DFT results

HISS predicts that a neutral Sb-on-As antisite (next to 3 Al and 1 In) in InAl3As3Sb in Pm (32-atom cell) has a computed largest eigenvalue gap in the neighborhood of the Fermi level of 1.641 eV and a computed occupied-unoccupied gap of 1.641 eV. DFT (PBEsol) gives the Cu_Zn defect (site 5 of 6) in Zn6STe5 in Pm (1 in 12) a computed largest eigenvalue gap in the neighborhood of the Fermi level of 0.592 eV and a computed occupied-unoccupied gap of 0.000 eV. hybrid DFT (HSE06) predicts that AgInSe2 in R-3m has a computed largest eigenvalue gap in the neighborhood of the Fermi level of 0.222 eV and a computed occupied-unoccupied gap of 0.222 eV. Experimentally, AgInSe2 (I-42d) has a band gap of 1.18 eV. mBEEF predicts that Ga2Al4AsSb5 in C2 has a computed largest eigenvalue gap in the neighborhood of the Fermi level of 1.098 eV and a computed occupied-unoccupied gap of 1.098 eV. GW (G0W0 from PBE) gives cubic SrTiO3 in Pm-3m a computed largest eigenvalue gap in the neighborhood of the Fermi level of 2.853 eV and a computed occupied-unoccupied gap of 2.853 eV. Experimentally, it has a band gap of 3.25 eV (cubic perovskite). TASK predicts that the Sc_Sr defect in SrSiO3 in Pm-3m (1 in 8) has a computed largest eigenvalue gap in the neighborhood of the Fermi level of 5.217 eV and a computed occupied-unoccupied gap of 0.000 eV. r²SCAN+D3(BJ) gives ZrSnS4 in P1 a computed largest eigenvalue gap in the neighborhood of the Fermi level of 0.442 eV and a computed occupied-unoccupied gap of 0.442 eV. DSH gives the neutral Bi_La defect in LaBiO2Te in I4mm (25-atom cell) a computed largest eigenvalue gap in the neighborhood of the Fermi level of 1.517 eV and a computed occupied-unoccupied gap of 1.517 eV. DD-RSH-CAM predicts that Hf substituting for Sc in wolframite-type ScTaO4 in P2/c (1 in 4) (remark: doubtful: the moment doesn't fit the electron count, so bands are partly filled on this k-mesh) has a computed largest eigenvalue gap in the neighborhood of the Fermi level of 6.209 eV, a computed occupied-unoccupied gap of 0.000 eV, a total spin magnetic moment of the cell of 0.750 μB and a highest spin magnetic moment among all atomic sites of 0.165 μB. AM05 gives La2CrO6 in C2/c a computed largest eigenvalue gap in the neighborhood of the Fermi level of 2.419 eV and a computed occupied-unoccupied gap of 2.419 eV. In experiments on it, the band gap is 2.39 eV (powder, diffuse reflectance absorption edge). hybrid DFT (HSE06) gives W substituting for In in delafossite CuInO2 in R-3m (1 in 7) a computed largest eigenvalue gap in the neighborhood of the Fermi level of 1.218 eV, a computed occupied-unoccupied gap of 0.420 eV, a total spin magnetic moment of the cell of 3 μB and a highest spin magnetic moment among all atomic sites of 2.250 μB. DFT (r2SCAN) gives the neutral S_Se defect (site 2 of 2) in ordered PbS0.4Se0.4Te0.2 in Cm (30-atom cell) a computed largest eigenvalue gap in the neighborhood of the Fermi level of 0.818 eV and a computed occupied-unoccupied gap of 0.818 eV. evGW0@PBEsol gives BeZn3S2Se2 in Cmm2 a computed largest eigenvalue gap in the neighborhood of the Fermi level of 3.275 eV and a computed occupied-unoccupied gap of 3.275 eV. DFT (r2SCAN) gives the Bi_Ta defect in B-Ta2O5 (1 in 8) a computed largest eigenvalue gap in the neighborhood of the Fermi level of 2.108 eV and a computed occupied-unoccupied gap of 2.108 eV. When undoped Ta2O5 (phase not stated) is measured, the band gap is 4.0 eV (approximate). B1WC predicts that Mg3MoN4 in Pmn2_1 has a computed largest eigenvalue gap in the neighborhood of the Fermi level of 4.266 eV and a computed occupied-unoccupied gap of 4.266 eV. rev-vdW-DF2 predicts that GeSb2Te4 in R3m has a computed largest eigenvalue gap in the neighborhood of the Fermi level of 0.242 eV and a computed occupied-unoccupied gap of 0.242 eV.